Simulation summary

formula; symmetry; system; method; remark; theoretical band gap [eV]; lab value
HgSnZn2; F-43m, No. 216; under 2 GPa; PBE+D3(BJ); -; 0.00; -
ZnSiN2; P3m1; at 6 GPa; r2SCAN0; -; 3.03; -
InS; -; sheet; HSEsol; -; 2.86; -
CaS3Sn; P4mm, No. 99; lattice parameters set to CaTiS3 values; DFT-PBEsol; -; 0.00; CaS3Sn (orthorhombic, Pnma): band gap = 1.72 eV (film)
Ni2PBr; P3m1; -; DFT-PBEsol; -; 0.00; -
Co4HfSi4Zr; Cmmm, No. 65; -1.5% equibiaxial strain in (001); DFT-PBEsol; -; 0.00; -
CdZnTe2; R3m; -; DFT-PBEsol; -; 0.70; -
ordered ZnS0.5Se0.5; P3m1, No. 156; +0.75% axial strain in the [11-20] direction; HSE06@PBE; -; 2.36; -
LaLuMgO4; I4mm, No. 107; -; DFT (LDA); -; 2.76; -
rubidium hexafluoroarsenate(V) (RbAsF6); R-3, No. 148; -; HSE06@PBE; -; 8.18; -
AlAsIn2P2; Imm2, No. 44; -; HSE06@PBE; -; 1.82; -
diphosphorus triselenide (P2Se3); -; free-standing 2D crystal, uniaxially strained in-plane by +1%, normal to a shortest lattice vector; HSEsol; doubtful: the k-points may have missed a band edge, or a crossing of bands; 2.60; -
AlAs3GaIn; Cm, No. 8; 71% unlike-species pairs, Cm ordering; HSE06@PBE; -; 1.49; -
HfO8Sn3; P-4m2, No. 115; under 16 GPa; HSE06@PBE; -; 3.09; -
NbS4W; Cm, No. 8; +1.6% axial strain in the [001] direction; GFN1-xTB (tight binding); -; 0.00; -
MoSSe; -; free-standing 2D crystal, ΔL/L_0 = +2% along the in-plane direction orthogonal to a shortest lattice vector, other dimensions clamped; DFT-PBEsol; -; 1.54; -
AlBN2; P3m1, No. 156; +1.5% equibiaxial strain in (0001); DFT-PBE; -; 4.35; -
CrLi4MoO8; Amm2, No. 38; -; LAK; -; 3.06; -
GeO3Sn; Amm2, No. 38; under 7.5 GPa; HSEsol; -; 2.90; -
MgSiN2; R3m; -; GW (G₀W₀@PBEsol); -; 3.14; MgSiN2 (Pna21): band gap = 5.6 eV (X-ray emission and absorption)
AlGa2N5Sc2; I-4m2, No. 119; -; DFT-PBE; -; 2.08; -
ordered W0.5Mo0.5Te2; P-6m2, No. 187; +1.5% equibiaxial strain in (0001); PBE+SOC; -; 0.51; -
zirconium oxide (ZrO2); P42/nmc, No. 137; shear strain of +4.5% between the [001] and [100] directions; HSE06@PBE; -; 6.08; unstrained ZrO2 (tetragonal, P42/nmc): band gap = 5.8 eV
ordered W0.25Mo0.75Te2; Pmm2, No. 25; -; HSE06@PBE; -; 1.11; -
BiSbTe3; -; free-standing 2D crystal; HSE06@PBE; -; 1.14; -
I2NbSe; -; free-standing 2D crystal, in-plane strain: +2.4%, biaxial; DFT (r2SCAN); -; 0.97; -
ordered InP0.5As0.5; Cm, No. 8; -1% axial strain in the [100] direction; DFT-PBE; -; 0.00; -
BiLi2NbO6; R3, No. 146; -0.5% equibiaxial strain in (0001); HSE06@PBE; -; 2.97; -
InSbSe3; R3m, No. 160; -; rVV10; -; 0.38; InSbSe3 (Pnma): band gap = 0.92 eV (optical measurement)
Ru2HgSi; P4/mmm; -; DFT-PBEsol; -; 0.00; -
NbWO4; Cmmm; -; DFT-PBEsol; -; 0.00; -
Mg4O8PbSi; F-43m, No. 216; -; DFT-PBE; -; 1.80; -